r2SCAN run on ZrPt4Au4 (space group I4/mmm), shear strain of +2.25% between the [100] and [001] directions finished: density of electronic states g(E) within roughly 0.2 eV on either side of the Fermi level = 0.247 states/eV per atom, strain energy per atom = 1.729 meV/atom, σ_shear = 1.462 GPa
HSE06@PBE run on Lu2AlNbO7 (space group Cm), +0.8% biaxial strain parallel to (001) finished: theoretical band gap = 6.13 eV
SevenNet-0 (machine-learned potential) run on Si5Ge3Sn2 (space group Cm) (remark: without LO-TO splitting) finished: highest Γ-point phonon frequency = 410 cm⁻¹
r2SCAN run on Hf4CO (space group Pmmm) finished: average volume per atom = 15.8 Å³ per atom
HSE06+D3(BJ) run on C3H6N8 (space group P-1) finished: average volume per atom = 8.6 Å³ per atom; vs experimental value: volume = 8.57 Å³/atom (150 K, diffraction)
PET-MAD-S 1.6 (machine-learned potential) run on K2CdPb (space group Cmcm) finished: Hill-averaged shear modulus GH = 6.44 GPa, Hill Young's modulus EH = 16.22 GPa, Hill-averaged Poisson ratio = 0.260, polycrystalline longitudinal sound velocity = 2.180 km s⁻¹, polycrystalline transverse sound velocity = 1.242 km s⁻¹, ΘD (elastic) = 120.6 K
LAK run on Tl4MnPbF12 (space group R-3m), at 6 GPa finished: orientationally averaged effective hole mass (harmonic average) = 1.649 m_0, maximum local spin moment = 2.782 Bohr magnetons
HSE06 run on MgLa2SiO6 (space group R-3) finished: electron effective mass m* = 0.70 m_0
EAM (force field) run on PdFe (space group Pm-3m), using the CoFe cell parameters (remark: without LO-TO splitting) finished: highest Γ-point phonon frequency = 313 cm⁻¹
HISS run on Ta2CrGe3C6 (space group P3m1) finished: theoretical band gap = 0.00 eV
r²SCAN+rVV10 run on HfNbSe2Te2 (space group C2/m) finished: average volume per atom = 26.3 Å³ per atom
PBEsol run on CaLaPt2Ni6B2 (space group P6/mmm) finished: R(589 nm) = 57.04 %, real part of the complex refractive index at 589 nm = 3.350, 589 nm extinction coefficient = 3.502, real part of the complex refractive index at 193 nm = 1.373, 193 nm extinction coefficient = 1.777
BEEF-vdW run on Sr3Zn2Sn2 (space group Immm), +3% biaxial strain in the (001) plane finished: average volume per atom = 33.7 Å³ per atom
PBEsol run on TiFe2Al (space group P4/mmm), -2.25% equibiaxial strain in (100), other strain components zero finished: density of electronic states g(E) within roughly 0.2 eV on either side of the Fermi level = 1.119 states/eV per atom, average Fermi velocity = 2.052 10⁵ m/s, spin polarisation of the electronic states near the Fermi level = -34.30 %, maximum local spin moment = 0.262 Bohr magnetons, strain energy per atom = 18.68 meV/atom, mean in-plane stress (negative in compression) = -11.69 GPa
PET-MAD-S 1.6 (machine-learned potential) run on La2Rh3Cd (space group R-3m) finished: average volume per atom = 20.1 Å³ per atom
MEAM (force field) run on Ni7Al (space group Fm-3m) finished: incompressibility = 182 GPa
r2SCAN run on Hf4Ni3 (space group P6/mmm), using the Ta4Ni3 cell parameters finished: density of electronic states g(E) within roughly 0.2 eV on either side of the Fermi level = 0.607 states/eV per atom, Hill-averaged shear modulus GH = 91.73 GPa, Hill Young's modulus EH = 242.8 GPa, elastic stiffness constant C11 = 387.6 GPa, elastic stiffness constant C12 = 156.4 GPa, elastic stiffness constant C13 = 144.5 GPa
LDA run on CsRbMgFeH6 (space group P3m1) finished: electron effective mass m* = 2.33 m_0
r2SCAN run on Ta2W3C2N3 (space group Amm2) finished: lattice constant a = 2.853 Å, b lattice parameter = 2.926 Å, lattice parameter c = 25.34 Å, ρ_calc = 15.38 g cm⁻³, mean nearest-neighbour distance = 2.199 Å, minimum first-shell coordination distance d_min of N = 2.187 Å
EAM (force field) run on Fe7Co2 (space group P-3m1) finished: average volume per atom = 11.6 Å³ per atom
mTASK run on Y3O4Br (space group P4/mmm) finished: electron effective mass m* = 1.02 m_0
HSE06 run on SnGe4S2Te3 (space group Cm) finished: theoretical minimum direct energy gap = 0.641 eV
PBEsol run on KSbF6 (space group Fm-3m), uniaxial [001] strain of +1.5%, laterally clamped finished: average electronic part of the relative permittivity = 1.653, long-wavelength index of refraction (isotropic average) = 1.286, optical birefringence (extraordinary minus ordinary) = -0.002
PBEsol run on GaCoF6 (space group R-3), -0.75% uniaxial strain along [0001] finished: net spin moment = 0.50 Bohr magnetons per atom
r2SCAN run on BeMgO2 (space group I-42d) finished: elastic stiffness constant C13 = 144.1 GPa, elastic stiffness constant C33 = 167.9 GPa, elastic stiffness constant C44 = 134.0 GPa, Hill-averaged Poisson ratio = 0.301, polycrystalline longitudinal sound velocity = 9.407 km s⁻¹, polycrystalline transverse sound velocity = 5.022 km s⁻¹
r2SCAN run on MgTl2SiTeSe3 (space group Cm) finished: E_f = -0.71 eV atom⁻¹
MACE-MPA-0 (machine-learned potential) run on Ni2AlIn (space group Pmma), shear strain of +3.6% between the [010] and [100] directions finished: strain energy per atom = 2.654 meV/atom, σ_shear = 1.479 GPa
PBEsol+SOC run on Fe3Al (space group Fm-3m), -1.2% [111] uniaxial strain finished: theoretical band gap = 0.00 eV; vs experimental value: unstrained Fe3Al (Fm-3m): band gap = 0 eV (metallic, no gap)
r²SCAN+D3(BJ)-ATM run on Ar (space group R-3m) finished: energy relative to fcc = -0.01 meV/atom
r²SCAN-L run on Sc5Ag4Zn (space group P4/mmm) finished: density of electronic states g(E) within roughly 0.2 eV on either side of the Fermi level = 0.841 states/eV per atom
HSE06 run on Pb4SSeTe2 (space group Imma), shear strain of +3% between the [010] and [001] directions finished: theoretical minimum direct energy gap = 0.854 eV
SevenNet-0+D3(BJ) (machine-learned potential) run on SrTiN2O8 (space group C2/c) finished: E_f = -1.37 eV atom⁻¹